First-principles data

AlB2-type VB2 (#191) / PW91 / density of electronic states g(E) within roughly 0.2 eV on either side of the Fermi level 0.396 states/eV per atom / ⟨v_F⟩ 5.000 10⁵ m/s
hexagonal PdTe, +1.5% (0001) biaxial strain / DFT-PBEsol / density of electronic states g(E) within roughly 0.2 eV on either side of the Fermi level 0.508 states/eV per atom / ⟨v_F⟩ 6.011 10⁵ m/s / intraband plasma frequency ω_p (isotropic average) 6.064 eV / intraband plasma frequency ω_p (E ∥ ab) 5.599 eV / ħω_p,c 6.900 eV / ⟨ρλ⟩ (orientational average) 9.436 10⁻¹⁶ Ω m²
HfZr2AlN4 (I-4m2) / DFT-PBE / density of electronic states g(E) within roughly 0.2 eV on either side of the Fermi level 0.203 states/eV per atom
TiHfCN (P3m1) / DFT-PBE / density of electronic states g(E) within roughly 0.2 eV on either side of the Fermi level 0.398 states/eV per atom / ⟨v_F⟩ 4.007 10⁵ m/s / intraband plasma frequency ω_p (isotropic average) 4.199 eV / intraband plasma frequency ω_p (E ∥ ab) 3.539 eV / ħω_p,c 5.276 eV / ⟨ρλ⟩ (orientational average) 12.88 10⁻¹⁶ Ω m²
Heusler LiRhGa2 / rSCAN / density of electronic states g(E) within roughly 0.2 eV on either side of the Fermi level 0.345 states/eV per atom / ⟨v_F⟩ 8.987 10⁵ m/s
rocksalt TaC (#225), under 4 GPa / DFT (LDA) / density of electronic states g(E) within roughly 0.2 eV on either side of the Fermi level 0.298 states/eV per atom / ⟨v_F⟩ 10.04 10⁵ m/s
PdTe2 (P-3m1), -4.5% uniaxial strain along [11-20], other dimensions held / DFT (LDA) / density of electronic states g(E) within roughly 0.2 eV on either side of the Fermi level 0.463 states/eV per atom / ⟨v_F⟩ 7.189 10⁵ m/s
B1 CdO, uniaxial [111] strain of +2.4% / DFT-PBEsol / density of electronic states g(E) within roughly 0.2 eV on either side of the Fermi level 0.045 states/eV per atom / strain energy E_s 3.007 meV/atom / uniaxial stress σ (positive in tension) 3.181 GPa
TaC2 (P6/mmm) / DFT-PBEsol / density of electronic states g(E) within roughly 0.2 eV on either side of the Fermi level 0.450 states/eV per atom / ⟨v_F⟩ 7.792 10⁵ m/s
Zr2RuSi (#194) / DFT (LDA) / density of electronic states g(E) within roughly 0.2 eV on either side of the Fermi level 0.765 states/eV per atom
LaB6 (Pm-3m), -1.6% biaxial strain in the (001) plane / WC / density of electronic states g(E) within roughly 0.2 eV on either side of the Fermi level 0.125 states/eV per atom
CsCl-type ScAg, uniaxial [001] strain of +3% / DFT (r2SCAN) / density of electronic states g(E) within roughly 0.2 eV on either side of the Fermi level 0.724 states/eV per atom / ⟨v_F⟩ 5.090 10⁵ m/s / intraband plasma frequency ω_p (isotropic average) 5.327 eV / intraband plasma frequency ω_p (E ∥ ab) 5.250 eV / ħω_p,c 5.478 eV / ⟨ρλ⟩ (orientational average) 10.06 10⁻¹⁶ Ω m²
D022 VAl3, +2% (001) biaxial strain / LAK (remark: doubtful) / density of electronic states g(E) within roughly 0.2 eV on either side of the Fermi level 0.159 states/eV per atom
α-WC / DFT-PBE / density of electronic states g(E) within roughly 0.2 eV on either side of the Fermi level 0.149 states/eV per atom / intraband plasma frequency ω_p (isotropic average) 3.228 eV / intraband plasma frequency ω_p (E ∥ ab) 3.249 eV / ħω_p,c 3.186 eV / ⟨ρλ⟩ (orientational average) 25.69 10⁻¹⁶ Ω m² / bulk resistivity × MFP, basal plane 24.52 10⁻¹⁶ Ω m²
CaNi2 (#227), cell parameters taken from CaPd2 / DFT-PBE / density of electronic states g(E) within roughly 0.2 eV on either side of the Fermi level 1.086 states/eV per atom / spin polarization around the Fermi energy -22.90 % / largest atomic spin magnetic moment 0.183 μB
hexagonal close-packed Mg, under 8 GPa / DFT-PBE / density of electronic states g(E) within roughly 0.2 eV on either side of the Fermi level 0.365 states/eV per atom / ⟨v_F⟩ 9.688 10⁵ m/s / intraband plasma frequency ω_p (isotropic average) 7.597 eV / intraband plasma frequency ω_p (E ∥ ab) 7.439 eV / ħω_p,c 7.903 eV / ⟨ρλ⟩ (orientational average) 9.625 10⁻¹⁶ Ω m²
AlB2-type YB2 (#191) / DFT-PBE / density of electronic states g(E) within roughly 0.2 eV on either side of the Fermi level 0.321 states/eV per atom / ⟨v_F⟩ 6.042 10⁵ m/s
Ge2SiC (#115), +3% (001) biaxial strain, out-of-plane dimension fixed / DFT (r2SCAN) / density of electronic states g(E) within roughly 0.2 eV on either side of the Fermi level 0.041 states/eV per atom / strain energy E_s 22.07 meV/atom / half-trace of the in-plane stress tensor (compression negative) 6.853 GPa
MoCu (#123) / vdW-DF-cx / density of electronic states g(E) within roughly 0.2 eV on either side of the Fermi level 0.657 states/eV per atom / ⟨v_F⟩ 5.701 10⁵ m/s
YRu2Si2 (I4/mmm), on the lattice of LaRu2Si2 / optB88-vdW / density of electronic states g(E) within roughly 0.2 eV on either side of the Fermi level 0.510 states/eV per atom
AuCuIn (#216), cell parameters taken from AuAgIn / DFT (r2SCAN) / density of electronic states g(E) within roughly 0.2 eV on either side of the Fermi level 0.419 states/eV per atom / ⟨v_F⟩ 10.37 10⁵ m/s
Ti2SnC MAX phase / DFT (r2SCAN) / density of electronic states g(E) within roughly 0.2 eV on either side of the Fermi level 0.425 states/eV per atom
β-La, +2% (001) biaxial strain / DFT (r2SCAN) / density of electronic states g(E) within roughly 0.2 eV on either side of the Fermi level 1.837 states/eV per atom / ⟨v_F⟩ 4.217 10⁵ m/s / intraband plasma frequency ω_p (isotropic average) 5.321 eV / intraband plasma frequency ω_p (E ∥ ab) 5.332 eV / ħω_p,c 5.299 eV / ⟨ρλ⟩ (orientational average) 8.144 10⁻¹⁶ Ω m²
alpha-Al, under 10 GPa / PBE+D4 / density of electronic states g(E) within roughly 0.2 eV on either side of the Fermi level 0.352 states/eV per atom / ⟨v_F⟩ 14.66 10⁵ m/s / intraband plasma frequency ω_p (isotropic average) 12.37 eV / ⟨ρλ⟩ (orientational average) 5.133 10⁻¹⁶ Ω m²; vs expt.: Al (Fm-3m) at ambient pressure: plasma energy = 14.76 eV (Drude parameter), product of resistivity and mean free path = 7.6 10⁻¹⁶ Ω m² (single crystal, by Fuchs' model, residual resistivity against thickness)